r2SCAN predicts that Mn2CoIr [I-4m2] has a cell volume per atom of 13.1 Å³/atom.

In the lab, PbC2O4·2H2O (Pnma) shows a volume of 10.96 Å³/atom (296 K, diffraction). r²SCAN+rVV10 gives PbC2O4·2H2O [Pnma] a cell volume per atom of 10.4 Å³/atom.

As measured, Rb3NiF7 (P4/mbm) has a volume of 16.95 Å³/atom (diffraction). r²SCAN+U gives Rb3NiF7 [P4/mbm] a cell volume per atom of 16.7 Å³/atom.

r2SCAN predicts that Ti3IrN [Imma] has a cell volume per atom of 13.6 Å³/atom.

r2SCAN gives Sc7InS5 [Cmcm] a cell volume per atom of 19.2 Å³/atom.

r2SCAN gives La7PN5 [Cmcm] a cell volume per atom of 20.7 Å³/atom.

r2SCAN gives η6-Cu5Sn4 [C2] a cell volume per atom of 17.5 Å³/atom.

r2SCAN gives K6Na14MgTl18 [Pm-3] a cell volume per atom of 30.6 Å³/atom.

r2SCAN predicts that MgHfN2 [I41/amd] has a cell volume per atom of 11.2 Å³/atom.

r2SCAN predicts that VCoAs [P2_1/m] has a cell volume per atom of 12.9 Å³/atom.

r²SCAN+rVV10 predicts that GeTa2Te4 [P2_1/c] has a cell volume per atom of 26.4 Å³/atom.

r2SCAN gives YFeGa [C2/m] a cell volume per atom of 19.4 Å³/atom.